{"compound": "Mn3Ge", "space_group": "P6_3/mmc, #194", "method": "PBEsol", "density of states within about 0.2 eV of the Fermi level [states/eV per atom]": 1.282, "spin polarisation near the Fermi level [%]": 51.60, "largest spin moment on one atom [μB]": 1.468, "measured": "ordered moment = 2.5 μB (for Mn, roughly, at 100 K, by neutron diffraction, on a powder)"}
{"compound": "Ta4Nb3", "space_group": "P6/mmm, #191", "system": "under biaxial strain of -3.6% in the (0001) plane", "method": "r2SCAN", "density of states within about 0.2 eV of the Fermi level [states/eV per atom]": 0.760, "energy relative to the unstrained cell [meV/atom]": 54.56, "mean in-plane stress, positive in tension [GPa]": -14.92}
{"compound": "FePtNi", "space_group": "I4mm, #107", "system": "under biaxial strain of +0.8% in the (110) plane", "method": "SCAN", "density of states within about 0.2 eV of the Fermi level [states/eV per atom]": 0.690, "mean Fermi velocity [10⁵ m/s]": 4.635, "spin polarisation near the Fermi level [%]": -53.81, "largest spin moment on one atom [μB]": 3.169}
{"compound": "SrTaN2", "space_group": "R-3m", "system": "on the lattice of CaTaN2", "method": "r2SCAN", "density of states within about 0.2 eV of the Fermi level [states/eV per atom]": 0.323, "mean Fermi velocity [10⁵ m/s]": 5.948, "Drude plasma energy (mean over directions) [eV]": 5.388, "Drude plasma energy (in the basal plane) [eV]": 5.662, "Drude plasma energy (along c) [eV]": 4.793, "resistivity times mean free path, ρλ (mean over directions) [10⁻¹⁶ Ω m²]": 11.35}
{"compound": "SrAl", "space_group": "R-3m, #166", "method": "HSE06", "density of states within about 0.2 eV of the Fermi level [states/eV per atom]": 0.396, "mean Fermi velocity [10⁵ m/s]": 4.046}
{"compound": "Sc2Co3Ga", "space_group": "R-3m, #166", "system": "under uniaxial strain of +1% in the [1-100] direction, other dimensions fixed", "method": "TASK", "density of states within about 0.2 eV of the Fermi level [states/eV per atom]": 1.125}
{"compound": "Sc2TiInO", "space_group": "P4/mmm, #123", "method": "TM", "density of states within about 0.2 eV of the Fermi level [states/eV per atom]": 0.686, "spin polarisation near the Fermi level [%]": -8.77, "largest spin moment on one atom [μB]": 0.418}
{"compound": "Nb3Ta2Mo2", "space_group": "R-3m, #166", "method": "r²SCAN+SOC", "density of states within about 0.2 eV of the Fermi level [states/eV per atom]": 0.940}
{"compound": "YNiO3", "space_group": "R-3c, #167", "system": "constrained to the LaNiO3 lattice", "method": "HSE06", "density of states within about 0.2 eV of the Fermi level [states/eV per atom]": 0.095, "spin polarisation near the Fermi level [%]": 100, "largest spin moment on one atom [μB]": 1.185, "measured": "unstrained YNiO3 (monoclinic distorted perovskite, insulating state, P21/c): ordered moment = 0.7 μB (powder, for Ni)"}
{"compound": "Sc5N4", "space_group": "R-3m", "method": "LDA", "density of states within about 0.2 eV of the Fermi level [states/eV per atom]": 0.281}
{"compound": "TiPdZnAl", "space_group": "F-43m, #216", "method": "AM05", "density of states within about 0.2 eV of the Fermi level [states/eV per atom]": 0.537, "mean Fermi velocity [10⁵ m/s]": 3.829}
{"compound": "Hf2Pb2CGe3", "space_group": "Pmm2", "method": "TASK", "density of states within about 0.2 eV of the Fermi level [states/eV per atom]": 0.453}